According to PBE+SOC, fluorite-type magnesium fluoride has a theoretical band-gap energy of 6.47 eV. In the lab, MgF2 (P42/mnm) shows a band gap of 12.4 eV (reflectance).